{"compound": "rutile MgF2", "space_group": "P42/mnm", "measured": "a = 4.62 Å (tP6)", "method": "rVV10", "unit cell dimension a [Å]": 4.666, "c-axis lattice parameter [Å]": 3.083}
{"compound": "ilmenite-type TiMnO3", "measured": "a = 5.126 Å (ilmenite)", "method": "optB88-vdW", "unit cell dimension a [Å]": 5.123, "c-axis lattice parameter [Å]": 14.230}
{"compound": "cadmium thiogallate (Ga2CdS4)", "method": "MS2", "E_f [eV/atom]": -0.73}
{"compound": "Ba4Ag3Ge20", "space_group": "Pm-3n", "measured": "a = 10.84 Å (diffraction)", "method": "revTPSS", "unit cell dimension a [Å]": 10.823}
{"compound": "In2Te3", "space_group": "Imm2", "measured": "In2Te3 (F-43m): volume = 35.18 Å³/atom (diffraction)", "method": "SCAN", "mean atomic volume [A^3/atom]": 36.8}
{"compound": "orthorhombic PdSe2", "space_group": "Pbca", "measured": "volume = 21.20 Å³/atom (diffraction)", "method": "HSEsol", "mean atomic volume [A^3/atom]": 22.2}
{"compound": "tetragonal FeSb2O4", "space_group": "P42/mbc", "method": "MS2", "magnetic moment per atom [μ_B/atom]": 0.00}
{"compound": "tetragonal CuLaOTe", "space_group": "P4/nmm", "measured": "a = 4.181, c = 9.344 Å", "method": "PBE0", "unit cell dimension a [Å]": 4.175, "c-axis lattice parameter [Å]": 9.423}